the B2 MnV (110) surface (8.0 Å thick) was studied in PBE (remark: doubtful: it includes the strain energy of another functional's geometry), where its surface energy σ equals 3.3 J/m2. Within HSE06@PBE, cubic spinel In2CdO4 is found to have a calculated band-gap energy of 2.4 eV. the Sn2NaAs2 (11-20) surface (R-3m) (8.1 Å thick) was studied in CHGNet 0.3.0 (machine-learned potential), where its surface energy σ equals 0.2 J/m2. AlVC2 (P63mc) was studied in PBEsol (remark: without LO-TO splitting), where its highest optical phonon frequency at Γ equals 835 cm⁻¹. Within LDA, the Zn4S2SeTe (010) surface (Cm) (8.1 Å thick) is found to have an ionization potential of 5.8 eV. Al8Cu2PtIr (C222) was studied in PBEsol, where its density of states N(E) averaged over approximately EF ± 0.4 eV equals 0.394 states/eV per atom. Within PBE, In3P2Sb (P3m1) is found to have a formation energy of -0.1 eV per atom. the tetragonal γ-AlLiO2 (001) surface (7.9 Å thick) was studied in WC (remark: doubtful: it includes the strain energy of another functional's geometry), where its surface energy σ equals 1.6 J/m2. InBAs2 (P-4m2) was studied in MACE-MPA-0 (machine-learned potential), where its volume equals 21 Å³/atom. Mo2Sn2Se7S (Pm) was studied in MACE-MPA-0 (machine-learned potential) (remark: doubtful: it includes the strain energy of another functional's geometry), where its formation energy equals -0.3 eV per atom. F at the O position (6-fold site) in RuHfSr2O6 (I4/m) (F doping level: 16.7%) was studied in LDA (remark: doubtful), where its density of states N(E) averaged over approximately EF ± 0.4 eV equals 0.323 states/eV per atom and its spin polarisation near the Fermi level equals -50.78 %. A neutral Fe vacancy in NaFeN (Cmc21) (under -1% of biaxial strain in the (10-10) plane (on the ordered crystal's own axes), 24-atom cell) was studied in PBE (remark: doubtful: the moment doesn't fit the electron count, so bands are partly filled on this k-mesh), where its calculated highest occupied to lowest unoccupied eigenvalue gap equals 0.000 eV. the Li5NCl2 (11-20) surface (R-3m) (3.6 Å thick) was studied in r2SCAN, where its surface energy σ equals 0.4 J/m2. Within LAK, the BiAsO4 (001) surface (I4_1/a) (5.8 Å thick) is found to have a calculated band-gap energy of 3.3 eV. A (10-10) thin film of WTa2N3 (~9 Å thick, indexed on the ordered crystal's axes, outermost N replaced by As) was studied in PBEsol, where its workfunction equals 4.7 eV. the InTa4Te4Se4 (001) surface (F-43m) (5.6 Å thick) was studied in PBEsol, where its calculated band-gap energy equals 0.0 eV. Within RPBE+D3, the (110) surface of Si2N2O (Cmc21) (18.8 Å film) is found to have an ionization potential of 6.6 eV. Within r2SCAN, Ni6IrCoGe4Si4 (Pm) is found to have a density of states N(E) averaged over approximately EF ± 0.4 eV of 0.304 states/eV per atom. Within PBE, the L12 PtFe3 (111) surface (Pm-3m) (8.6 Å thick) is found to have a density of states N(E) averaged over approximately EF ± 0.2 eV of 1.216 states/eV per atom, a spin polarisation near the Fermi level of -77.44 % and a maximum local spin moment of 2.833 μB. Within PET-OMat-S (machine-learned potential), Bi2Sn6AuNi (C2) is found to have a formation energy of -0.1 eV per atom. Within PBE, Ga at the Si position (site 6 of 7) in Ge5Si7 (P3m1) (1/21 substitution) (remark: doubtful) is found to have a total spin moment ms of the cell of 0.153 μB and a maximum local spin moment of 0.005 μB. Within LDA, Na at the Li position in Ti2LiO4 (I4_1/amd) (1/4 substitution) is found to have a density of states N(E) averaged over approximately EF ± 0.4 eV of 0.355 states/eV per atom. Within vdW-DF2, a sheet of In3Se2S (Cm) (2 layers) is found to have a conduction-band effective mass of 0.17 m_0. Within r²SCAN+D3(BJ)-ATM+SOC, a neutral C vacancy (site 4 of 5) in Sn2Si4C5Ge (Cm) (36-atom cell, μi = μi(pure element)) (remark: doubtful: it includes the strain energy of another functional's geometry) is found to have a formation enthalpy of 1.5 eV. PtTiSi2 (Pmn2_1) was studied in PET-MAD-S 1.6 (machine-learned potential), where its modulus of rigidity (Hill average) equals 52.70 GPa and its E_VRH equals 141.4 GPa. The (110) surface of HfTiGe2Si2 (F222) (4.3 Å film) was studied in PET-OMat-S (machine-learned potential), where its surface energy σ equals 1.1 J/m2. Within PBE+D3(BJ), Sb2SSeTe (R3m) is found to have a hole conductivity effective mass (directional harmonic mean) of 0.194 m_0, a modulus of rigidity (Hill average) of 26.05 GPa, an E_VRH of 64.62 GPa, an elastic stiffness c11 of 92.24 GPa and an elastic stiffness c12 of 25.84 GPa. Within r2SCAN, Te at the Cl position in PbClI (Pnma) (1/8 substitution) is found to have a total spin moment ms of the cell of 1 μB and a maximum local spin moment of 0.374 μB. Within r2SCAN, PrCeH6 (P4/mmm) is found to have a net magnetic moment μ of 0.4 μB per atom. Within PBE, Ta at the Ti position (site 3 of 3) in Ti3SrBa2O9 (Cm) (1/6 substitution) is found to have an a of 9.846 Å, a b lattice parameter of 5.684 Å, a c of 6.958 Å, a mean distance between the dopant and its 3 nearest neighbours of 2.009 Å and a change in average atomic volume of -0.221 %. Au4Ti (I4/m) was studied in r2SCAN, where its a equals 6.529 Å, its c equals 3.985 Å, its ρ_calc equals 16.34 g/cm3, its mean nearest-neighbor separation equals 2.811 Å and its minimum distance between any two atoms equals 2.802 Å. In experiments on it, a = 6.485 Å (NiMo4 type). zincblende BP (F-43m) was studied in AM05, where its volume equals 12 Å³/atom. Experiment gives BP (F-43m) a volume of 11.68 Å³/atom (diffraction).